First-principles data

| compound | symmetry | system | experiment | functional | remark | result |
|---|---|---|---|---|---|---|
| HfNb3C2N2 | P-6m2 | - | - | r2SCAN | - | density of states within about 0.2 eV of the Fermi level 0.315 states/eV per atom; shear modulus (Hill average) 149.5 GPa; Young's modulus (Hill average) 384.8 GPa; elastic constant C11 566.6 GPa; elastic constant C12 185.3 GPa; elastic constant C13 143.4 GPa |
| Al2AsBi | P-4m2 | - | - | PBE+D3(BJ) | - | elastic constant C44 36.67 GPa; Poisson's ratio (Hill average) 0.275; longitudinal speed of sound in a polycrystal 4.286 km/s; transverse speed of sound in a polycrystal 2.388 km/s; elastic Debye temperature 263.5 K |
| Ir2Co5Ni | C2/m | - | - | PBEsol | - | lattice constant a 8.702 Å; lattice constant b 5.125 Å; lattice constant c 4.348 Å; density 13.35 g/cm³; mean distance to the nearest neighbour 2.519 Å; β of the conventional cell 108.8 ° |
| ordered Sn0.25Si0.75O2 | C2/m | under uniaxial strain of +2% in the [010] direction | - | PBEsol | doubtful: it includes the strain energy of another functional's geometry | energy relative to the unstrained cell 8.047 meV/atom |
| CsRbSCl6 | P4/nmm | - | - | LDA | doubtful: it includes the strain energy of another functional's geometry | energy of formation -1.3 eV/atom |
| scheelite-type PbWO4 | I41/a | - | volume 14.81 Å³/atom (290 K, diffraction) | PBEsol | - | volume 15 Å³/atom |
| WTe2 | - | sheet, +3% biaxial strain in its plane | - | HSEsol | - | calculated band gap 1.3 eV |
| CaF2 | Pnnm | - | - | PBEsol | - | mean electron mass 0.60 m_e |
| In2PF | P4/nmm | - | - | PBE+D3 | doubtful: it includes the strain energy of another functional's geometry | energy of formation -0.8 eV/atom |
| Mg4Ag3Au | Im-3m | - | - | PBEsol | doubtful | density of states within about 0.2 eV of the Fermi level 0.295 states/eV per atom |
| anti-rutile Ti2N | - | - | - | SCAN | - | density of states within about 0.2 eV of the Fermi level 0.461 states/eV per atom |
| AlB3P4 | Imm2 | under 2 GPa pressure | - | PBE+D3(BJ) | doubtful | density of states within about 0.2 eV of the Fermi level 0.093 states/eV per atom |
| rock-salt VN | Fm-3m | - | - | LDA | - | density of states within about 0.2 eV of the Fermi level 0.802 states/eV per atom; mean Fermi velocity 4.523 10⁵ m/s |
| rock-salt ZnTe | - | - | ZnTe (F-43m): Poisson's ratio 0.3 (isotropic average of measured elastic constants), longitudinal speed of sound 3.8 km/s (298 K), Debye temperature 223 K | LDA | - | elastic constant C44 18.60 GPa; Poisson's ratio (Hill average) 0.328; longitudinal speed of sound in a polycrystal 3.858 km/s; transverse speed of sound in a polycrystal 1.953 km/s; elastic Debye temperature 230.8 K |
| CoAs | Cmc21 | - | CoAs (Pnma): formation enthalpy -40.6 kJ/mol (298.15 K) | vdW-DF2 | - | energy of formation 0.1 eV/atom |
| Au2CuIn | Pmm2 | with the lattice vectors of Au2AgIn | - | PBEsol | - | mean distance to the nearest neighbour 2.834 Å; mean distance from the Cu site to its 12 nearest neighbours 2.955 Å |
| CoCuGa3 | P3m1 | on the lattice of CoCuAl3 | - | r2SCAN | - | density of states within about 0.2 eV of the Fermi level 0.267 states/eV per atom |
| In6P5As | C222 | +1.2% equibiaxial strain in (001) | - | PBEsol | doubtful: the gap is so narrow that the bands may be inverted | hole mass (harmonic mean over directions) 0.063 m_e |
| Pb2RuTaO6 | Pmm2 | - | - | SevenNet-0 (machine-learned potential) | doubtful: it includes the strain energy of another functional's geometry | energy of formation -1.6 eV/atom |
| cubic BaTiO3 | - | -0.75% equibiaxial strain in (001) | unstrained BaTiO3 (Pm-3m): band gap 3.41 eV (thermal gap from high-temperature equilibrium conductivity (above 600 C), conductivity minimum vs PO2) | GW (G0W0@LDA) | - | calculated band gap 3.1 eV |
| BiSbSTe2 | - | ultrathin sheet | - | PBEsol | - | lattice constant a 4.165 Å; lattice constant b 7.232 Å; mean distance to the nearest neighbour 2.939 Å; height between the outermost atoms 6.946 Å |
| Ta4WVC6 | P3m1 | -2.4% equibiaxial strain in (0001) | - | rev-vdW-DF2 | - | volume 10 Å³/atom |
| MoO2Br2 | - | ultrathin sheet | - | PBEsol | - | ionization energy 7.0 eV |
| In3AsSb2 | Imm2 | under uniaxial strain of -0.75% in the [100] direction | - | MACE-MPA-0 (machine-learned potential) | - | lowest optical phonon at the zone centre (negative if imaginary) 45.39 cm⁻¹ |